formula  space group  system  functional  remark  total (electronic + ionic) dielectric constant  experiment
AsBr3Sr3  Pm-3m, No. 221  -  PBEsol  -  10.6  -
K2NaH2F  Cm  -1.2% biaxial strain in the (001) plane  r2SCAN  -  13.7  -
AgBa2F8La  I4/mmm, No. 139  -  r2SCAN+D4  -  9.4  -
InS  Pnnm, No. 58  (010) biaxial strain, ε = -1.5%  PBEsol  doubtful: it relaxed to a cell whose proportions differ from the given one's by over 8%  20.1  -
OSb2Sr4  I4mm, No. 107  -  r2SCAN  doubtful: two programs disagree under PBEsol  22.7  -
ordered K2S0.5Se0.5  P4/mmm, No. 123  -  PBEsol  -  6.1  -
O2RbSc  P6_3/mmc, No. 194  +2% uniaxial strain parallel to [1-100]  r2SCAN  -  18.1  -
CN2Zn  C2/m, No. 12  -  PBEsol  -  17.0  -
wurtzite GaP  -  at p = 1.5 GPa  PBEsol  -  12.1  GaP (zinc blende, F-43m) at ambient pressure: static permittivity 11.15 (far-infrared measurements)
F6RhY  R-3, No. 148  -  PBEsol  -  5.6  -
KCaI2Br  P1  +3% biaxial strain in the (001) plane, other dimensions held  PBEsol  -  6.9  -
K2Se4TaTl  I-42m, No. 121  (001) biaxial strain, ε = -2.4%  PBEsol  -  13.1  -
B2NbO6Rb  R-3, No. 148  constrained to the KB2NbO6 lattice  PBEsol  -  11.1  -
Hf2O5SZn2  P1, No. 1  -  PBEsol  -  26.5  -
Be4CsP3  P4/mmm, No. 123  +1% uniaxial strain parallel to [100]  r2SCAN  doubtful  15.5  -
Cs2SrCaAs2  P-4m2  -  r2SCAN  -  12.2  -
ScGa2AlN4  P2/m  -  PBEsol  -  45.0  -
ordered ZnSe0.6S0.2Te0.2  Cm, No. 8  (001) in-plane biaxial strain of +2%, no out-of-plane cell relaxation  r2SCAN  -  10.3  -
Na6OTe2  Fm-3m  -  PBEsol  doubtful  15.6  -
ordered Ga0.5Al0.5P0.75As0.25  Fmm2, No. 42  -  PBEsol  -  12.0  -
K6OTe2  Fm-3m  -  r2SCAN  -  8.8  -
ordered CaZnSe0.5S1.5  C2, No. 5  -  PBEsol  -  15.6  -
Ca6S5Se  C2/m, No. 12  -2% uniaxial strain parallel to [100]  PBEsol  -  11.7  -
InS3Y  Pnma, No. 62  -  r2SCAN  -  23.8  -